β-Y2Si2O7 (C2/m): calculated and measured properties

Thermal expansion at 300 K: calculated: DFT (r2SCAN) 1.267 10⁻⁶/K; fully quasi-harmonic phonons in HSE06 (with r2SCAN's k-mesh correction) 2.1 10⁻⁶/K; first-order quasi-harmonic phonons in HSE06 (with r2SCAN's k-mesh correction) 2.1 10⁻⁶/K; r2SCAN, quasi-harmonic to first order 1.7 10⁻⁶/K; PET-OMAD-S (machine-learned potential) 1.432 10⁻⁶/K; DFT (PBEsol) 1.108 10⁻⁶/K | experiment: 4 10⁻⁶/K (powder, 293.15 to 1473.15 K, high-temperature X-ray diffraction)
Volume: calculated: PET-OMAD-S (machine-learned potential) 12.95 Å³/atom; DFT (PBE) 13.33 Å³/atom; DFT (r2SCAN) 13.04 Å³/atom; SevenNet-0+D3(BJ) (machine-learned potential) 13.21 Å³/atom; MACE-MPA-0 (machine-learned potential) 13.45 Å³/atom; mBEEF 13.08 Å³/atom; rev-vdW-DF2 13.12 Å³/atom; PBE0 13.01 Å³/atom; SevenNet-0 (machine-learned potential) 13.44 Å³/atom; DFT (LDA) 12.61 Å³/atom; SevenNet-l3i5 (machine-learned potential) 13.43 Å³/atom; hybrid DFT (HSE06) 13.01 Å³/atom; DFT (PBEsol) 12.96 Å³/atom; TPSS 13.22 Å³/atom | experiment: 12.91 Å³/atom (100 K, diffraction); 12.92 Å³/atom (280 K, diffraction)
Shear modulus: calculated: MACE-MPA-0 (machine-learned potential) 57.62 GPa; DFT (r2SCAN) 62.4 GPa; PET-OMAD-S (machine-learned potential) 59.31 GPa; CHGNet 0.3.0 (machine-learned potential) 50.51 GPa; DFT (PBEsol) 59.49 GPa; r2SCAN+rVV10 61 GPa; DFT (PBE) 59.81 GPa | experiment: 65 GPa
Poisson's ratio: calculated: CHGNet 0.3.0 (machine-learned potential) 0.334; MACE-MPA-0 (machine-learned potential) 0.31; PET-OMAD-S (machine-learned potential) 0.315; r2SCAN+rVV10 0.319; DFT (PBEsol) 0.319; DFT (PBE) 0.311; DFT (r2SCAN) 0.316 | experiment: 0.32
Density: calculated: DFT (r2SCAN) 4.01 g/cm³; DFT (PBEsol) 4.03 g/cm³; hybrid DFT (HSE06) 4.01 g/cm³; r2SCAN0 4.06 g/cm³; r2SCAN+rVV10 4.04 g/cm³; derived from the RPA on the volume (on r2SCAN's orbitals) 4.01 g/cm³; DFT (PBE) 3.919 g/cm³; PBE0 4.02 g/cm³; DFT (LDA) 4.14 g/cm³ | experiment: 4.05 g/cm³ (keiviite, monoclinic, thortveitite group)
Young's modulus: calculated: DFT (PBEsol) 157 GPa; r2SCAN+rVV10 162 GPa; PET-OMAD-S (machine-learned potential) 156 GPa; DFT (r2SCAN) 164 GPa; MACE-MPA-0 (machine-learned potential) 151 GPa; DFT (PBE) 156.8 GPa; CHGNet 0.3.0 (machine-learned potential) 134.8 GPa | experiment: 170 GPa
Lattice thermal conductivity at 300 K: calculated: Boltzmann equation in PET-MAD, on a structure that the potential relaxed and DFT didn't, by the Boltzmann equation in a learned potential 8.53 W/(m K); Boltzmann equation in r2SCAN 8.3 W/(m K); Boltzmann equation in the hybrid HSE06, by the Boltzmann equation in HSE06 9.41 W/(m K); Boltzmann equation in the hybrid HSE06 9.36 W/(m K); DFT (r2SCAN) 8.5 W/(m K); PET-MAD-S 1.6 (machine-learned potential) 9.545 W/(m K); DFT (PBEsol) 8.172 W/(m K) | experiment: 6.3 W/(m K) (thermal conductivity, polycrystal, 295 K, steady-state thermoreflectance); 5.4 W/(m K) (thermal conductivity, 295 K)